Calculated properties

Task: estimate the r2SCAN+rVV10 result for TiO2 crystallized in the anatase phase ((112) film, -0.5% epitaxial strain, C2/c phase, ideal anatase axes, a ≤ b) (remark: not checked against measurements).
Answer: cell parameter a 3.772 angstrom, lattice parameter b 3.772 angstrom, cell length c 9.503 angstrom, cell volume per formula unit 33.80 Å³ and max(abs(α − 90°), abs(β − 90°), abs(γ − 90°)) 0.5 °

Q: What does DFT-r2SCAN give for LaIrP [No. 109]?
A: The a-axis lattice constant is 4.166 angstrom and the unit cell dimension c is 14.277 angstrom.
When it is measured, a = 4.149, c = 14.278 Å (X-ray diffraction).

Q: What does DFT (LDA) give for zinc blende Al0.83Sc0.17N with Ga on 50% of the cation sites (stress-free, one quasi-random Ga24Al16Sc8N48 cell)?
A: The unit-cell parameter a is 4.476 angstrom.

Q: What does DFT-PBEsol give for lanthanum-doped wurtzite AlN (8.33% of cation sites) ((0001) film, -1% biaxial strain, one Al44La4N48 SQS) (remark: not checked against measurements)?
A: The unit-cell parameter a is 3.155 angstrom and the c-axis length is 5.112 angstrom.